{"compound": "POCl2F", "space_group": "Cmc21", "method": "r2SCAN+rVV10", "formation enthalpy [eV per atom]": -1.71}
{"compound": "Mg3ZnO4", "space_group": "I4/mmm", "method": "r²SCAN", "formation enthalpy [eV per atom]": -2.62}
{"compound": "wurtzite ZnS", "space_group": "P63mc", "measured": "ZnS (F-43m): formation enthalpy = -206.1 kJ/mol", "method": "r²SCAN", "formation enthalpy [eV per atom]": -0.98}
{"compound": "cubic SrMoO3", "measured": "formation enthalpy = -306 kcal/mol (298 K)", "method": "r²SCAN", "formation enthalpy [eV per atom]": -2.64}
{"compound": "perovskite-type RbNbO3", "space_group": "Amm2", "method": "r²SCAN", "formation enthalpy [eV per atom]": -2.70}
{"compound": "KMoO3", "space_group": "Pm-3m", "method": "r²SCAN", "formation enthalpy [eV per atom]": -2.23}
{"compound": "rhombohedral CsGeBr3", "space_group": "R3m", "method": "r²SCAN", "formation enthalpy [eV per atom]": -1.24}
{"compound": "monoclinic Ga2O3", "measured": "formation enthalpy = -255.8 kcal/mol (298 K, combustion)", "method": "r²SCAN", "formation enthalpy [eV per atom]": -2.09}
{"compound": "CuPt-ordered In0.5Ga0.5P", "method": "r²SCAN", "formation enthalpy [eV per atom]": -0.41}
{"compound": "tetragonal BaTiO3", "space_group": "P4mm", "measured": "formation enthalpy = -1660 kJ/mol (298 K, Barin's thermochemical tables)", "method": "r²SCAN", "formation enthalpy [eV per atom]": -3.41}
{"compound": "GaP", "measured": "formation enthalpy = -0.529 eV/atom (cubic)", "method": "r²SCAN", "formation enthalpy [eV per atom]": -0.53}